* Sn₂TaNb₃Ge₄Sb₂ (space group I4mm, tetragonal): PBEsol ΔHf -0.33 eV/atom
* wurtzite ZnTe (space group P6₃mc, hexagonal): r²SCAN average volume per atom 28.4 Å3/atom; vs experiment: volume = 27.59 Å³/atom (diffraction)
* zinc-blende MgS, uniaxial [111] strain of +0.75%: GW (G0W0 from LDA) calculated minimum vertical band gap 5.012 eV
* Cu₇Al (space group R3̄m, rhombohedral), -1.6% biaxial strain parallel to (112̄0): GFN1-xTB (tight binding) energy difference ΔE with respect to the unstrained lattice 1.028 meV per atom, mean biaxial stress (tension positive) -0.877 GPa
* beta-GaS, P63/mmc starting geometry: PBEsol (remark: doubtful: it includes the strain energy of another functional's geometry) structural energy difference relative to the P6̄m2 form -0.42 meV per atom
* Ta2NbC3 (space group C2/m), +0.8% uniaxial strain along [001]: PET-OMat-S (machine-learned potential) energy difference ΔE with respect to the unstrained lattice 0.907 meV per atom, uniaxial stress (tension positive) 3.181 GPa
* NbW₃ (space group Pm3̄m, cubic): PET-OMat-S (machine-learned potential) (remark: doubtful: the cell is unstable against strain in DFT) C11 34.43 GPa, C12 349.9 GPa, C44 -78.75 GPa
* Ti5C2N3 (space group R-3m), -3% biaxial strain in the (0001) plane: MS2 average volume per atom 9.3 Å3/atom
* Ba2ZrTiO6 (space group Fm-3m), +1.5% uniaxial strain along [110]: PET-OMat-S+D3(BJ) (machine-learned potential) (remark: without LO-TO splitting) highest optical phonon frequency at Γ 757 cm-1
* carrollite (CuCo₂S₄), at 1.5 gigapascals: LDA density of states N(E) averaged over approximately EF ± 0.4 eV 0.483 states/eV per atom
* wurtzite InP (space group P63mc): GW (G0W0 from PBE) calculated band-gap energy 1.15 eV; vs experiment: InP (P63mc): band gap = 1.42 eV (nanostructure, 300 K, photoluminescence)
* ScBi₂AlO₆ (space group R3, rhombohedral), +2% biaxial strain parallel to (0001): PBEsol energy difference ΔE with respect to the unstrained lattice 9.620 meV per atom, mean biaxial stress (tension positive) 6.402 GPa
* CaCNSb (space group R3m), at 1 GPa: PBEsol average volume per atom 21.8 Å3/atom
* BiAlAsSb (space group R3m, rhombohedral): WC density of states N(E) averaged over approximately EF ± 0.2 eV 0.516 states/eV per atom, average band velocity magnitude at EF 9.668 10⁵ m/s
* layered LiNbO₂: GW (G0W0 from PBE) calculated minimum vertical band gap 2.450 eV
* K₂TaNbO₆ (space group P4/mmm, tetragonal): PBEsol ΔHf -2.68 eV/atom
* SnMoO₅ (space group Amm2, orthorhombic): LDA (remark: doubtful: it includes the strain energy of another functional's geometry) ΔHf -2.02 eV/atom
* RuIrCo (space group P3m1, trigonal), uniaxial [112̄0] strain of +1%: PBEsol lattice parameter a 2.643 Å, unit cell dimension c 6.316 Å, crystal density 15.21 g/cm^3, average nearest-neighbour interatomic distance 2.555 Å, shortest Ru–X distance (X in the first shell) 2.537 Å, longest Ru–neighbour distance in the first coordination sphere 2.682 Å
* YNi₂Si₂ (space group I4/mmm, tetragonal), uniaxial [001] strain of -2%: PBEsol lattice parameter a 3.953 Å, unit cell dimension c 9.254 Å, crystal density 6.028 g/cm^3, average nearest-neighbour interatomic distance 2.426 Å, shortest Y–X distance (X in the first shell) 3.038 Å, longest Y–neighbour distance in the first coordination sphere 3.043 Å; vs experiment: unstrained YNi2Si2 (I4/mmm): a = 3.955, c = 9.568 Å (powder, X-ray diffraction)
* Pd₃Pt₃Si₂ (space group Pmmm, orthorhombic): LDA density of states N(E) averaged over approximately EF ± 0.2 eV 0.307 states/eV per atom
* fcc Ni: r²SCAN total magnetic moment per atom 0.74 Bohr magnetons per atom; vs experiment: saturation moment per atom = 0.61 μB (fcc)
* Mg₃Y₂Sb₄ (space group P4̄3m, cubic): MACE-MPA-0 (machine-learned potential) minimum optical phonon frequency ω_min at the Γ point (imaginary modes negative) 31.78 cm-1
* ScGaAl₂N₄ (space group Pm, monoclinic), uniaxial strain ∥ [010]: +2.25%, transverse dimensions constant: HSE06 calculated band-gap energy 4.23 eV
* TiSe₂ (space group Pca2₁, orthorhombic), at 2 gigapascals: PBE crystal density 5.659 g/cm^3, average nearest-neighbour interatomic distance 2.504 Å, smallest separation between any titanium atom and another atom 2.438 Å; vs experiment: TiSe2 (hexagonal, P-3m1) at ambient pressure: density = 5.26 g/cm³
* Fe₂V₄O₁₃ (space group Fmmm, orthorhombic): r²SCAN total magnetic moment per atom 0.53 Bohr magnetons per atom
* Pb3Ti2O7 (space group I4/mmm), on the lattice of Pb3Zr2O7: r²SCAN average nearest-neighbour interatomic distance 2.157 Å, average distance from the Ti site to its 6 nearest neighbors 2.027 Å
* MnCoV₄O₁₂ (space group C2, monoclinic): PBE+U total magnetic moment per atom 0.11 Bohr magnetons per atom
* CaZn₃O₄ (space group Amm2, orthorhombic), (010)-plane biaxial strain: +2%, cell clamped out of plane: r²SCAN average nearest-neighbour interatomic distance 2.012 Å, shortest O–X distance (X in the first shell) 1.958 Å, longest O–neighbour distance in the first coordination sphere 2.287 Å
* ZrCrN₂ (space group P4/mmm, tetragonal), (001)-plane biaxial strain: +2.25%, cell clamped out of plane: PBEsol calculated band-gap energy 0.00 eV
* Li₂SnWO₆ (space group R3, rhombohedral): vdW-DF-cx calculated minimum vertical band gap 2.692 eV
* RuNiSi₄ (space group R3̄m, rhombohedral), at 2.5 gigapascals: PBE calculated band-gap energy 0.00 eV
* Fe₇Co (space group Im3̄m, cubic), -2% biaxial strain parallel to (001): SevenNet-l3i5 (machine-learned potential) average volume per atom 11.6 Å3/atom